When the Ti-Rh-Au-Sn compound TiRhAuSn (No. 216) (fixed TiRhCuSn cell) is calculated with DFT-PBEsol, the density of electronic states g(E) within roughly 0.2 eV on either side of the Fermi level is 0.691 states/eV per atom and the average Fermi velocity is 3.084 10⁵ m/s.

We ran DFT-PBEsol on Pb3C (lead carbide) (No. 67) and found that its density of electronic states g(E) within roughly 0.2 eV on either side of the Fermi level is 0.421 states/eV per atom.

When the Ni-Pt-Al compound Ni2PtAl5 (No. 44) is calculated with AM05, the density of electronic states g(E) within roughly 0.2 eV on either side of the Fermi level is 0.282 states/eV per atom.

When L10 FeNi (P4/mmm) (at 2 GPa) is calculated with DFT (LDA), the density of electronic states g(E) within roughly 0.2 eV on either side of the Fermi level is 0.658 states/eV per atom, the average Fermi velocity is 4.353 10⁵ m/s, the near-E_F spin polarization is -25.02 % and the maximum local spin moment is 2.469 μ_B. Measurements on FeNi (alloy, Fm-3m) at ambient pressure find an ordered moment of 2.6 μB (for Fe, neutron diffuse scattering).

We ran DFT-PBEsol on V3Mn3Ge2 (vanadium manganese germanide) (No. 25) and found that its density of electronic states g(E) within roughly 0.2 eV on either side of the Fermi level is 0.778 states/eV per atom.

We ran r²SCAN+SOC on the Mo-Pt-Au compound MoPtAu (No. 65) and found that its density of electronic states g(E) within roughly 0.2 eV on either side of the Fermi level is 0.696 states/eV per atom.

When the Y-Pt-Ag compound Y3PtAg2 (No. 123) is calculated with HSEsol, the density of electronic states g(E) within roughly 0.2 eV on either side of the Fermi level is 0.552 states/eV per atom.

We ran DFT-HSE06 on the Ni-In compound Ni6In (No. 148) (remark: doubtful: the cell isn't fully relaxed) and found that its density of electronic states g(E) within roughly 0.2 eV on either side of the Fermi level is 0.387 states/eV per atom, its near-E_F spin polarization is -36.51 % and its maximum local spin moment is 0.960 μ_B.

We ran DFT-HSE06 on the Zr-Ti-Ir-Cu compound Zr2Ti2IrCu (No. 123) and found that its density of electronic states g(E) within roughly 0.2 eV on either side of the Fermi level is 0.391 states/eV per atom.

When PdSe2 (palladium selenide) (No. 58) is calculated with optB88-vdW, the density of electronic states g(E) within roughly 0.2 eV on either side of the Fermi level is 0.556 states/eV per atom.

When W2CoPtNi2 (P4mm) is calculated with HLE17, the density of electronic states g(E) within roughly 0.2 eV on either side of the Fermi level is 0.772 states/eV per atom, the near-E_F spin polarization is -17.73 % and the maximum local spin moment is 1.700 μ_B.

We ran LDA (VWN) on CoPtNi2Si4 (cobalt platinum nickel silicide) (No. 107) and found that its density of electronic states g(E) within roughly 0.2 eV on either side of the Fermi level is 0.361 states/eV per atom.

We ran DFT-PBEsol on In4NPAs2 (No. 156) (under 1 GPa pressure) and found that its density of electronic states g(E) within roughly 0.2 eV on either side of the Fermi level is 0.105 states/eV per atom.

When the La-Co-In-Ga compound La2Co4InGa3 (No. 115) (-0.5% uniaxial strain parallel to [001]) is calculated with TASK, the density of electronic states g(E) within roughly 0.2 eV on either side of the Fermi level is 0.570 states/eV per atom.

We ran rSCAN on Hf3VCo2Ge3 (hafnium vanadium cobalt germanide) (No. 38) and found that its density of electronic states g(E) within roughly 0.2 eV on either side of the Fermi level is 0.743 states/eV per atom.

When Pd3Se4 (C2/m) is calculated with DFT-HSE06, the density of electronic states g(E) within roughly 0.2 eV on either side of the Fermi level is 0.341 states/eV per atom.

We ran DFT-HSE06 on SrMg2Zn6 (Immm) and found that its density of electronic states g(E) within roughly 0.2 eV on either side of the Fermi level is 0.339 states/eV per atom.

We ran MS2 on the Ti-Pt-Al compound TiPt4Al3 (No. 123) and found that its density of electronic states g(E) within roughly 0.2 eV on either side of the Fermi level is 0.442 states/eV per atom.

We ran optPBE-vdW on the Sc-Rh-Ga compound ScRh2Ga4 (No. 166) and found that its density of electronic states g(E) within roughly 0.2 eV on either side of the Fermi level is 0.542 states/eV per atom.

When the Cr-Ni-Sn compound CrNiSn (No. 216) is calculated with DFT-PBEsol (remark: not the ground state), the density of electronic states g(E) within roughly 0.2 eV on either side of the Fermi level is 1.136 states/eV per atom, the average Fermi velocity is 1.229 10⁵ m/s, the near-E_F spin polarization is 68.69 %, the shear modulus (VRH average) is 46.12 GPa, the polycrystalline Young's modulus (Hill) is 122.4 GPa and the elastic constant C11 is 181.1 GPa.

When the Fe-Co-Pd compound Fe3Co5Pd2 (No. 156) is calculated with AM05, the density of electronic states g(E) within roughly 0.2 eV on either side of the Fermi level is 1.164 states/eV per atom, the near-E_F spin polarization is -67.36 % and the maximum local spin moment is 2.715 μ_B.

We ran DFT-r2SCAN on half-Heusler MgCuSb (No. 216) ((001) in-plane biaxial strain of +1.5%) and found that its density of electronic states g(E) within roughly 0.2 eV on either side of the Fermi level is 0.108 states/eV per atom, its strain energy is 3.048 meV/atom and its average of the two in-plane principal stresses (tension taken as positive) is 1.715 GPa.

We ran DFT-r2SCAN on the Ag-Pd-Al compound Ag5Pd3Al (No. 44) ((010) in-plane biaxial strain of -2.4%) and found that its density of electronic states g(E) within roughly 0.2 eV on either side of the Fermi level is 0.264 states/eV per atom, its strain energy is 8.735 meV/atom and its average of the two in-plane principal stresses (tension taken as positive) is -3.610 GPa.

We ran DFT-HSE06 on BaMgCu2P2 (barium magnesium copper phosphide) (No. 164) ((10-10) in-plane biaxial strain of +1.5%) and found that its density of electronic states g(E) within roughly 0.2 eV on either side of the Fermi level is 0.037 states/eV per atom.

We ran DFT-r2SCAN on the Ca-Ni-Cd compound Ca4Ni4Cd (No. 12) and found that its density of electronic states g(E) within roughly 0.2 eV on either side of the Fermi level is 0.506 states/eV per atom.

We ran DFT-PBEsol on γ′-TiCo3 (+1.6% uniaxial strain parallel to [111]) (remark: doubtful) and found that its density of electronic states g(E) within roughly 0.2 eV on either side of the Fermi level is 1.133 states/eV per atom and its near-E_F spin polarization is -72.33 %.

When AuSi (P63/mmc) is calculated with HISS+SOC, the density of electronic states g(E) within roughly 0.2 eV on either side of the Fermi level is 0.286 states/eV per atom and the average Fermi velocity is 10.37 10⁵ m/s.

When Lu2MnIr4As3 (lutetium manganese iridium arsenide) (No. 115) (fixed La2MnIr4As3 cell) is calculated with DFT-r2SCAN, the density of electronic states g(E) within roughly 0.2 eV on either side of the Fermi level is 0.440 states/eV per atom, the near-E_F spin polarization is -35.28 % and the maximum local spin moment is 3.686 μ_B.

When PdCuAsO (No. 129) is calculated with vdW-DF3-opt2, the density of electronic states g(E) within roughly 0.2 eV on either side of the Fermi level is 0.535 states/eV per atom.

When In4NPBi2 (No. 156) (under 4 GPa pressure) is calculated with WC (remark: doubtful), the density of electronic states g(E) within roughly 0.2 eV on either side of the Fermi level is 0.411 states/eV per atom.

We ran AM05 on SrAuP (strontium gold phosphide) (No. 119) and found that its density of electronic states g(E) within roughly 0.2 eV on either side of the Fermi level is 0.192 states/eV per atom.

When the Fe-Pt-Zn compound FePt4Zn (No. 123) ((001) in-plane biaxial strain of -1.5%) is calculated with SCAN+rVV10, the density of electronic states g(E) within roughly 0.2 eV on either side of the Fermi level is 0.470 states/eV per atom, the near-E_F spin polarization is -23.23 %, the maximum local spin moment is 3.236 μ_B and the average of the two in-plane principal stresses (tension taken as positive) is -5.440 GPa.